First-principles data

## Cu2InGaSeTe3 (space group P1), at 6 GPa
DFT (r2SCAN) results
theoretical minimum vertical band gap: 0.819 eV

## lutetium tantalate (space group #36)
DFT (r2SCAN) results
theoretical electronic band gap: 3.98 eV

## VPtS3Te (space group P3m1)
PBEsol+SOC results
net magnetic moment μ: 0.19 μB/atom

## ordered Cd0.6Hg0.4S (space group #160), -3% uniaxial strain along [0001]
hybrid DFT (HSE06) results
length of lattice vector a: 4.211 Å
unit-cell edge length c: 49.53 Å
mass density: 5.885 g/cm³
average nearest-neighbour interatomic distance: 2.541 Å
shortest Hg nearest-neighbour distance: 2.550 Å
first-shell Hg bond distance (max.): 2.555 Å

## TlRb2NaBr6 (space group #148)
DFT (PBEsol) results
remark: doubtful: the cell is unstable against strain in DFT
c11: 24.06 GPa
c12: 16.25 GPa
c13: 11.06 GPa
c33: 19.30 GPa
c44: -6.31 GPa

## Mg2Hg5Te7 (space group R3m)
DFT (PBEsol) results
bulk modulus B_0: 40 GPa

## C14 WBe2
DFT (r2SCAN) results
phonon-induced electrical resistivity parallel to the basal plane at 300 K: 42.16 μΩ cm
c-axis resistivity due to electron-phonon scattering at 300 K: 25.66 μΩ cm
EPC constant λ: 0.605
electronic MFP λ_e (T = 300 K): 6.158 nm
lab value: electron–phonon coupling constant 0.44 (polycrystal, by McMillan's formula, McMillan formula with Tc = 1.05 K)

## Al2AgCuO4 (space group #187), 1 + 1 superlattice
DFT (PBEsol) results
bulk modulus B_0: 176 GPa

## BaLuPd2Ga2 (space group P-3m1)
PET-MAD-S 1.6 (machine-learned potential) results
c44: 18.18 GPa
Hill-averaged Poisson ratio: 0.331
longitudinal wave speed c_L in a polycrystal: 3.501 km/s
speed of sound (shear waves, polycrystal): 1.759 km/s
Θ_D (elastic): 207.3 K

## CuLaCa (space group #63)
HSE12 results
theoretical electronic band gap: 0.00 eV

## BiCdInBr4Cl2 (space group #5)
r2SCAN+SOC results
average volume per atom: 34.7 Å^3/atom

## Mo7Al (space group #123)
PET-OMat-S (machine-learned potential) results
bulk modulus B_0: 218 GPa